{"formula": "Cd3Se3O10", "sg": "P21, monoclinic", "case": "-4.5% biaxial strain in the (010) plane", "xc": "PBE0@PBE", "theoretical band gap [eV]": 5.72, "lab value": "unstrained Cd3Se3O10 (P21): band gap 4.39 eV (298 K, UV-vis diffuse reflectance)"}
{"formula": "zirconium silicon telluride", "sg": "P4/nmm, tetragonal", "case": "on the lattice of ZrGeTe", "xc": "PBE+D3(BJ)", "theoretical band gap [eV]": 0.00}
{"formula": "MgCd3Zn2S6", "sg": "P3m1", "xc": "HSE06@PBE", "theoretical band gap [eV]": 2.44}
{"formula": "RbKAg2", "sg": "Fm-3m, cubic", "case": "at 2 GPa", "xc": "DFT (r2SCAN)", "theoretical band gap [eV]": 0.00}
{"formula": "SnSi7Ge8", "sg": "P-4m2, tetragonal", "case": "at 6 GPa", "xc": "LAK", "theoretical band gap [eV]": 0.74}
{"formula": "Ga2PSb", "sg": "R3m, rhombohedral", "case": "on the lattice of Ga2PAs", "xc": "DFT (LDA)", "theoretical band gap [eV]": 0.00}
{"formula": "cadmium(II) fluoride", "case": "2D slab", "xc": "HSEsol", "theoretical band gap [eV]": 5.83}
{"formula": "cooperite (platinum monosulfide)", "case": "+3% biaxial strain in the (100) plane, other dimensions held", "xc": "DFT-PBEsol", "remark": "doubtful: the gap is so narrow that the bands may be crossed or inverted", "theoretical band gap [eV]": 0.03, "lab value": "unstrained PtS (tetragonal, B17, P42/mmc): optical gap 0.8 eV (polycrystal)"}